Computed values

r²SCAN gives zeta-Fe₂N a magnetic moment of 0.0 μB per atom. Experiment gives it a saturation moment per atom of 0.033 μB (ζ). GGA-PBE predicts that NaLiTe (P6₃/mmc) has a volume of 25 Å³ per atom. Experimentally, NaLiTe (Pnma) has a volume of 25.07 Å³/atom (diffraction).